DFT results

r2SCAN, against HSE06's band edges predicts that As at the Si position (AsSi) in wadsleyite (dimagnesium silicate) in Imma, orthorhombic has an E$_C$ − E$_D$ of 2.78 eV, an acceptor level above the VBM of 3.92 eV and a depth ΔE of the deepest defect level from the closer of E$_c$ and E$_v$ of 2.78 eV.

r2SCAN+rVV10 predicts that FeTiTe in F-43m has an E$_f$ of -0.44 eV/atom.

DFT (r2SCAN) predicts that IrWO6 in P21/c has a V/N of 12.8 Å^3/atom.

r2SCAN+U predicts that monoclinic zirconium oxide in P2$_1$/c, monoclinic has a magnetization M of 0.00 μB per atom.

DFT (r2SCAN) predicts that CaMnO3 in Pnma has a V/N of 10.2 Å^3/atom.

DFT (r2SCAN) gives Ca2Co12P7 in P-6 a V/N of 11.8 Å^3/atom. Experimentally, it has a volume of 12.17 Å³/atom (diffraction).

the study of a defect (r2SCAN+rVV10, against HSE06's band edges) predicts that the Cu interstitial (Cu$_{\mathrm{i}}$) in orthorhombic SnSCNF in Pnma, orthorhombic has a defect formation energy (DFE) with E$_F$ at the center of the band gap, under defect-favoring growth conditions of 1.57 eV and an interstitial formation energy at mid-gap (elemental reference) of 1.27 eV.

r2SCAN+rVV10 gives tetragonal CdAg$_2$GeTe$_4$ in I-4, tetragonal an elongation of the crystal's equilibrium form of 1.13, a particle flatness (Wulff model) of 1, a weighted surface energy of the Wulff shape of 0.405 J/m², an energy of formation of a 5 nm nanocrystal of -0.068 eV/atom and an equilibrium crystal shape (ECS) sphericity Ψ of 0.93.

r2SCAN+rVV10 gives tetragonal TaY$_4$N$_5$ in I4, tetragonal an E$_f$ of -1.85 eV/atom.

r2SCAN, with a core hole predicts that cubic ZrBa$_6$O$_8$ in Fm-3m, cubic (element: O) has a site-averaged oxygen 1s XPS binding energy calculated with a core hole of 527.30 eV and a maximum O 1s BE difference between sites of 0.04 eV.

DFT (r2SCAN) gives orthorhombic MgCu$_2$SiSe$_3$S in Pmn2$_1$, orthorhombic a bulk modulus B$_0$ of 68 GPa.

DFT (r2SCAN) gives tetragonal PdPrSb$_2$ in P4/nmm, tetragonal (remark: 4f moments left out) a magnetization M of 0.00 μB per atom.

DFT (PBEsol) predicts that the (110) surface of C15 HfNi2 in Fd-3m (no spin) has an E$_{surf}$ of 2.46 J/m².

hybrid DFT (HSE06) gives Lu3ScS6 in R3 a calculated lowest direct bandgap of 3.44 eV and a calculated band gap with SOC of 3.15 eV.

DFT (r2SCAN) predicts that the O interstitial (O$_{\mathrm{i}}$) in triclinic Hf$_{11}$N$_{12}$ in P-1, triclinic has an interstitial oxygen binding energy of 0.98 eV, a V(host + one O atom) − V(host) of 9.1 Å³ and a change in the cell's net magnetic moment due to a single oxygen interstitial of 0.00 μ_B.

r2SCAN+U gives Ca8MgZnFe6Si16O48 in C2 a V/N of 11.2 Å^3/atom.

DFT (r2SCAN) predicts that orthorhombic ZnAgSr$_2$(015) in Amm2, orthorhombic has an E$_{surf}$ of 0.53 J/m².

r2SCAN+rVV10 gives Cs4TlBi3 in P21/c a bulk modulus B$_0$ of 14 GPa.

DFT (r2SCAN) gives NaCl-type thulium mononitride an E$_f$ of -2.13 eV/atom. Experimentally, it has a formation enthalpy of -334 kJ/mol (rock salt).

DFT (r2SCAN) gives orthorhombic Ni$_3$Zr$_2$P$_3$ in Pnma, orthorhombic a bulk modulus B$_0$ of 184 GPa.

DFT (r2SCAN) gives the (001) surface of U2Ge3Si3 in Pmmm an E$_{surf}$ of 1.36 J/m².

hybrid DFT (HSE06) predicts that orthorhombic CdAsP in Pna2$_1$, orthorhombic has an E$_f$ of -0.14 eV/atom.

DFT (r2SCAN) gives CrSi2-type niobium digermanide a magnetization M of 0.00 μB per atom.

DFT (r2SCAN) predicts that the (01-12) surface of trigonal barium cadmium tantalate (Ba$_3$CdTa$_2$O$_9$) in P-3m1, trigonal has an electron affinity (semilocal DFT) of 1.66 eV and a VBM depth below vacuum (semi-local functional) of 5.80 eV.